Calculated properties

DFT-r2SCAN run on orthorhombic Pt3AgO6 (No. 65) finished: mean atomic volume = 11.8 Å^3/atom
MACE-MPA-0 (machine-learned potential) run on hexagonal Hf5In (No. 189) finished: mean atomic volume = 22.1 Å^3/atom
DFT (LDA) run on cubic lithium chloride (LiCl) (No. 216) finished: mean atomic volume = 19.1 Å^3/atom [expt.: LiCl (Fm-3m): volume 17.00 Å³/atom (diffraction)]
r²SCAN+D3(BJ)-ATM run on monoclinic In3Al4P2As5 (No. 8) finished: mean atomic volume = 24.1 Å^3/atom
HSE06+D3 run on Bi2SeS3 (Cm) finished: mean atomic volume = 25.0 Å^3/atom
SevenNet-0 (machine-learned potential) run on monoclinic LaFeSi2 (No. 11) finished: mean atomic volume = 17.9 Å^3/atom
r²SCAN+SOC run on trigonal NaLi2LaP2 (No. 164) finished: mean atomic volume = 19.2 Å^3/atom
DFT-PBEsol run on tetragonal VCrPt6 (No. 123) finished: mean atomic volume = 14.4 Å^3/atom
DFT-r2SCAN run on monoclinic Fe2Pd8Sb (No. 12) finished: mean atomic volume = 15.1 Å^3/atom
DFT-PBEsol run on orthorhombic ordered GaP0.4As0.6 (No. 44) finished: mean atomic volume = 21.6 Å^3/atom
r²SCAN+rVV10 run on monoclinic SnGeTe (No. 11) finished: mean atomic volume = 31.5 Å^3/atom
r²SCAN+SOC run on tetragonal MoRh (No. 123) finished: mean atomic volume = 14.5 Å^3/atom
r²SCAN+D3(BJ) run on Mo3VTe2Se6 (Pm) finished: mean atomic volume = 21.4 Å^3/atom
SevenNet-l3i5 (machine-learned potential) run on cubic NbMn (No. 221) finished: mean atomic volume = 14.4 Å^3/atom
DFT-PBEsol run on SrLaCu2As2 (P-3m1) finished: mean atomic volume = 21.2 Å^3/atom
DFT-PBEsol run on tetragonal BaMg2AuSi (No. 107) finished: mean atomic volume = 23.8 Å^3/atom
DFT-PBEsol run on rhombohedral Cu7In6 (No. 166) finished: mean atomic volume = 16.2 Å^3/atom
SOGGA run on rhombohedral ordered Sn2.5Si0.5N4 (No. 166) finished: mean atomic volume = 12.3 Å^3/atom
DFT-r2SCAN run on tetragonal ordered Zr0.5Ti0.5Pd (No. 123) finished: mean atomic volume = 17.0 Å^3/atom
MACE-MPA-0 (machine-learned potential) run on hexagonal LaGdCd6 (No. 187) finished: mean atomic volume = 25.8 Å^3/atom
DFT-r2SCAN run on cubic Lu3AlN (No. 221) finished: mean atomic volume = 19.7 Å^3/atom
MACE-MPA-0 (machine-learned potential) run on monoclinic B3PAsSb (No. 8) finished: mean atomic volume = 14.5 Å^3/atom
DFT-r2SCAN run on orthorhombic Co2NiPt2 (No. 38) finished: mean atomic volume = 12.8 Å^3/atom
HISS run on tetragonal Zr3In2Al (No. 123) finished: mean atomic volume = 20.9 Å^3/atom
DFT-PBEsol run on hexagonal Zr6RuInSi (No. 174) finished: mean atomic volume = 20.2 Å^3/atom
DFT-HSE06 run on MgYScPd3 (I4/mmm) finished: mean atomic volume = 18.6 Å^3/atom
PET-OMat-S (machine-learned potential) run on tetragonal Sc3HfCu2 (No. 123) finished: mean atomic volume = 19.1 Å^3/atom
DFT-r2SCAN run on Na3PS4 (Pmn21) finished: mean atomic volume = 25.6 Å^3/atom [expt.: Na3PS4 (P-421c): volume 21.44 Å³/atom (300 K, diffraction)]
r²SCAN+D3(BJ) run on hexagonal SbSeCl (No. 186) finished: mean atomic volume = 28.1 Å^3/atom
EAM (force field) run on orthorhombic FePt5Ni6 (No. 71) finished: mean atomic volume = 12.2 Å^3/atom
DFT-PBEsol run on tetragonal Ta4VCrFe2 (No. 123) finished: mean atomic volume = 14.2 Å^3/atom
DFT-PBEsol run on monoclinic ordered ZrPtSn0.25Ge0.25Si0.5 (No. 6) finished: mean atomic volume = 19.4 Å^3/atom